Simulation summary

Formula	Space group	System	expt.	Theory	Result
NiSi	Pmmn	-	NiSi (Pnma): volume = 12.10 Å³/atom (diffraction)	PET-OMat-S (machine-learned potential)	volume 11.6 Å^3/atom
Hf2Si4C5	R-3m	on the lattice of Ta2Si4C5	-	LDA	N(E) within ~0.4 eV of E_F 0.194 states/eV per atom